- La3SiSb (space group Pnma, no. 62): r2SCAN+rVV10 shear modulus 27 GPa, Young modulus 70 GPa
- KAlTe2 (space group I4/mcm): r2SCAN shear modulus 13.9 GPa, Young modulus 34.2 GPa
- LaTi6O12 (space group C2/m, no. 12): r2SCAN shear modulus 49 GPa, Young modulus 130 GPa
- MgCd2Te3 (space group Cc, no. 9): r2SCAN+rVV10 shear modulus 13 GPa, Young modulus 36 GPa
- CaInP (space group P4/nmm, no. 129): r2SCAN+rVV10 shear modulus 29 GPa, Young modulus 72.8 GPa
- YAlSe3 (space group Pm, no. 6): r2SCAN+rVV10 shear modulus 19 GPa, Young modulus 47 GPa
- brownmillerite Sr2In2O5: r2SCAN shear modulus 46 GPa, Young modulus 121 GPa
- TmCu3Ni4O12 (space group Im-3, no. 204): r2SCAN shear modulus 101 GPa, Young modulus 265 GPa
- Cu2Au5 (space group I4/mmm, no. 139): r2SCAN shear modulus 24 GPa, Young modulus 67 GPa
- UPt3 (space group P63/mmc), no spin: r2SCAN shear modulus 56.3 GPa, Young modulus 156 GPa
- Sr3(BO3)2 (space group R-3c, no. 167): r2SCAN shear modulus 20.4 GPa, Young modulus 56.2 GPa
- sphalerite ZnSe: r2SCAN+rVV10 shear modulus 30 GPa, Young modulus 78 GPa [experimental value: shear modulus = 29.1 GPa, Young's modulus = 70.3 GPa]
- BaMgCrF7 (space group P21/c): r2SCAN+U shear modulus 34 GPa, Young modulus 87 GPa
- Mg6Ni16As7 (space group Fm-3m, no. 225): r2SCAN shear modulus 61 GPa, Young modulus 162 GPa
- hexagonal InN: r2SCAN shear modulus 57 GPa, Young modulus 150 GPa
- CuAsSe (space group Pbcn, no. 60): r2SCAN shear modulus 29 GPa, Young modulus 75.3 GPa
- Ho3Ni2Si3 (space group Cmcm, no. 63): r2SCAN shear modulus 74.1 GPa, Young modulus 182 GPa
- FeCo4Ga (space group C2/m, no. 12): r2SCAN shear modulus 86 GPa, Young modulus 223 GPa
- rhombohedral Sb2Te3: r2SCAN+D4 shear modulus 19 GPa, Young modulus 46 GPa [experimental value: shear modulus = 18 GPa (polycrystal, 300 K, resonant ultrasound), Young's modulus = 45 GPa (polycrystal, 300 K, resonant ultrasound)]
- Hf4C2O (space group C2/m): r2SCAN shear modulus 121 GPa, Young modulus 300 GPa
- SrLaMnTaO6 (space group Pc, no. 7): r2SCAN+U shear modulus 66 GPa, Young modulus 172 GPa
- Co2VSi (space group Fm-3m): r2SCAN shear modulus 110 GPa, Young modulus 287 GPa
- monoclinic NaSbS2 (space group C2/c): r2SCAN shear modulus 16 GPa, Young modulus 40 GPa
- Ag2Au2In (space group C2/c): r2SCAN shear modulus 22 GPa, Young modulus 61 GPa